{"formula": "HfBaSe₃", "sg": "Pbca, No. 61", "xc": "r2SCAN+rVV10", "magnetic moment [Bohr magnetons per atom]": 0.0}
{"formula": "Au₇Pd₂V₆N₃", "sg": "P3̄m1, No. 164", "xc": "DFT-r2SCAN", "remark": "the magnetic order is undecided", "magnetic moment [Bohr magnetons per atom]": 0.0}
{"formula": "ilmenite NiTiO3", "sg": "R-3", "xc": "r2SCAN+U", "magnetic moment [Bohr magnetons per atom]": 0.0, "experiment": "saturation moment per atom 0.446 μB (in a saturating field, 1.5 K, pulsed-field magnetisation)"}
{"formula": "Nb₂LaSrO₃N₃", "sg": "Pm, No. 6", "xc": "DFT-HSE06", "magnetic moment [Bohr magnetons per atom]": 0.0}